DFT results

r²SCAN gives a (110)-oriented surface of B3 aluminum arsenide (18.2 Å film) (remark: doubtful: it includes the strain energy of another functional's geometry) a surface energy of 0.86 J/m2.

HSE06@PBE predicts that a (100)-oriented surface of ordered Ga0.8Al0.2As (Imm2, No. 44) (8.1 Å film) (remark: doubtful: the k-points may have missed a band edge, or a crossing of bands) has a computed smallest direct gap of 1.635 eV. When Ga0.8Al0.2As (alloy, F-43m) is measured, the band gap is 1.76 eV (film, low temperature, -400 mV bias, photocurrent onset).

PBE0@PBE gives a (11-20)-oriented surface of ordered Mg0.5Zn0.5O (P3m1, No. 156) (9.8 Å film) an electron affinity of 2.99 eV.

HSE predicts that a 2D sheet of Sb2SeTe2 (R3m, No. 160) (2 layers) (remark: doubtful) has an electron affinity of 4.08 eV.

r2SCAN+rVV10 predicts that a (11-20)-oriented surface of Tl2VCS (P-6m2, No. 187) (6.8 Å film) has a density of states within about 0.2 eV of the Fermi level of 0.411 states/eV per atom and a spin polarisation near the Fermi level of 83.70 %.

GGA-PBE predicts that a Sb_Nb center in HfNbS4 (P-3m1, No. 164) (1 in 4) has a density of states within about 0.4 eV of the Fermi level of 0.238 states/eV per atom.

GGA-PBE predicts that a neutral Sb-on-As antisite (site 2 of 4) in Ga3As2Sb (P3m1) (36-atom cell) has a mean outward shift of the defect site's first shell of neighbours of 0.129 Å and a largest shift of a host atom of 0.130 Å.

r²SCAN gives the (100) surface of InAl4P3As2 (Imm2) (8.0 Å film) (remark: doubtful: it includes the strain energy of another functional's geometry) a surface energy of 0.87 J/m2.

GGA-PBEsol gives L11 NiCu (R-3m) a lattice constant a of 2.470 Å, a lattice constant c of 12.19 Å, a density of 9.453 g/cm³, a mean distance to the nearest neighbour of 2.470 Å and a shortest distance between two atoms of 2.470 Å.

PBE+D3 predicts that ordered BiSbSe1.5Te0.5S (Pm, No. 6) (remark: doubtful: it includes the strain energy of another functional's geometry) has an energy of mixing from Bi2Sb2Se3Te3 and Bi2Sb2Se3S3 in the R3m structure of 3.754 meV/atom.

PET-OMAD-S (machine-learned potential) predicts that tetragonal gamma-lithium aluminate has a volume of 10.5 Å³/atom. Measurements on LiAlO2 (P41212) find a volume of 10.43 Å³/atom (345 K, diffraction).

r2SCAN+D3(BJ)-ATM gives a Va_Al^0 center (site 6 of 6) in Al6Se5S (Cm, No. 8) (36-atom cell, from the pure elements) (remark: doubtful: it includes the strain energy of another functional's geometry) a defect formation energy of 2.80 eV.

GGA-PBEsol predicts that ordered SnS0.5Se0.5 (R-3m, No. 166) has a computed gap between filled and empty levels of 0.035 eV.

optB88-vdW gives AlAg (P4/mmm, No. 123) a volume of 17.4 Å³/atom. Measurements on AlAg (R-3m) find a volume of 17.18 Å³/atom (diffraction).

GGA-PBEsol gives ordered Cd0.5Zn0.5O (Pmc2_1, No. 26) a lattice constant a of 3.380 Å, a lattice constant b of 5.990 Å, a lattice constant c of 5.491 Å, a density of 6.267 g/cm³, a mean distance to the nearest neighbour of 2.025 Å and a shortest distance between two atoms of 1.961 Å.

GGA-PBE gives the (11-20) surface of CuFe (R-3m) (8.7 Å film) a net moment of 1.35 μB/atom.